formula; symmetry; case; functional; remark; result; measured
Al₂Ta; P6₂22; external pressure of 4 GPa; MACE-MPA-0 (machine-learned potential); -; V/N 16.1 Å³/atom; -
GaS; -; sheet, on the lattice of GaSe; r²SCAN; -; ionization energy 6.28 eV; -
Cu₄CaLi; Cmmm; -; MACE-MPA-0 (machine-learned potential); without LO-TO splitting; highest-frequency Γ mode without LO–TO splitting 364 cm^-1; -
GaIn₅Se₆; -; freestanding sheet, biaxial in-plane strain ε = +1%; BLYP; -; calculated VBM–CBM gap 1.56 eV; -
TaTiO₄; I4̄m2; -; SevenNet-0 (machine-learned potential); -; "GH 35.46 GPa; Hill Young's modulus EH 98.39 GPa; C11 260.8 GPa; C12 208.6 GPa; C13 101.4 GPa; C33 133.2 GPa"; -
NiCoCd₃O₆; R3̄c; -; PBE+U; -; V/N 12.6 Å³/atom; -
PbCa₂P₂; P4̄m2; -; PBE; -; lowest zone-center optical phonon frequency (negative if imaginary) 78.87 cm^-1; -
GaIn₂As₃; P3m1; -; LDA; doubtful: it includes the strain energy of another functional's geometry; heat of formation -0.21 eV/atom; -
SbNiS₃; C2/m; external pressure of 3 GPa; LDA; -; V/N 17.6 Å³/atom; -
AlBP₂; P3m1; -; PBE; -; calculated VBM–CBM gap 0.53 eV; -
AlGaS₃; R3̄c; -; PBE+D3(BJ); -; calculated lowest direct bandgap 1.429 eV; -
NiPtCoFe; Pmmm; ε_[001] = -1.6%, uniaxial; PBEsol; doubtful; average strain perpendicular to the loading direction 0.547 %; -
CaCu5-type LaCu5; P6/mmm; -; revTPSS; -; V/N 15.1 Å³/atom; -
Cd₄YPO₄; P4/mmm; -; LDA; doubtful: the k-mesh, or the interpolation on it, may be too coarse; density of states at the Fermi level 0.011 states/eV per atom; -
TaSbO₅; Cmmm; -; r²SCAN; -; conduction-band effective mass 0.38 m_0; -
B2 AlRu; Pm3̄m; in the RuGa lattice; LDA; without LO-TO splitting; highest-frequency Γ mode without LO–TO splitting 318 cm^-1; -
AlInO₃; P6₃/mmc; -; HSE06@PBE; -; calculated VBM–CBM gap 4.20 eV; -
SnSi₃; P4̄m2; ε_[110] = +1.5%, uniaxial; PET-OMat-S (machine-learned potential); -; "strain energy 1.442 meV per atom; axial stress under uniaxial loading (tensile positive) 1.303 GPa"; -
CuCoGe₂; Pmn2₁; -; SevenNet-0 (machine-learned potential); -; V/N 13.9 Å³/atom; -
Fe2CoPd; Cmmm; -; PET-OMat-S (machine-learned potential); -; K0 170 GPa; -
Ti₂SnPbO₆; P4/mmm; in the PbSnZr₂O₆ lattice; PBEsol; -; "average nearest-neighbour interatomic distance 2.233 angstrom; avg. NN distance at the Ti site (6 neighbors) 2.068 angstrom"; -
LuN; Fm-3m; -; PBEsol; -; "crystal density 12.10 g cm⁻³; average nearest-neighbour interatomic distance 2.349 angstrom; lattice parameter along the a axis 4.698 angstrom; avg. NN distance at the Lu site (6 neighbors) 2.349 angstrom"; density = 11.52 g/cm³ (X-ray density), a = 4.756 Å (rock salt)
Co2NiGe6; P-3m1; at 9 GPa; LDA; -; relative change in volume ΔV/V0 -5.275 %; -
Pt5InAl; P4/mmm; -; PET-OMat-S (machine-learned potential); -; K0 175 GPa; -
LiMgH2; P4/mmm; at 10 GPa; PBEsol; -; V/N 9.5 Å³/atom; -
ReSb4; P-1; +0.5% biaxial strain in the (100) plane; PBEsol; -; "maximum distance from Re to its first-shell neighbors 2.732 angstrom; out-of-plane strain normal to (100) -0.314 %"; -
PbSnGe₂; P4̄m2; (110)-plane biaxial strain: -1.5%; PBEsol; doubtful; D(E) averaged from about 0.2 eV below to about 0.2 eV above EF 0.101 states/eV per atom; -
Ge₂MoCrTe₆; -; freestanding sheet, biaxial in-plane strain ε = +1%; LDA; -; ionization energy 5.22 eV; -
WMoSe4; P-6m2; +2.4% biaxial strain in the (0001) plane, other dimensions held; PET-OMAD-S+D3(BJ) (machine-learned potential); -; lowest zone-center optical phonon frequency (negative if imaginary) 28.41 cm^-1; -
Ga5P3As2; R3m; -; PET-MAD-S 1.6 (machine-learned potential); -; lowest zone-center optical phonon frequency (negative if imaginary) 50.92 cm^-1; -
fluorite-type CoSi2; Fm-3m; -; GFN1-xTB (tight binding); -; V/N 13.7 Å³/atom; volume = 12.87 Å³/atom (diffraction)
PtS₂; P3̄m1; (0001)-plane biaxial strain: -1.6%; r²SCAN+D3(BJ)-ATM; doubtful: it relaxed to a cell whose proportions differ from the given one's by over 8%; V/N 19.0 Å³/atom; unstrained PtS2 (P-3m1): volume = 18.26 Å³/atom (diffraction)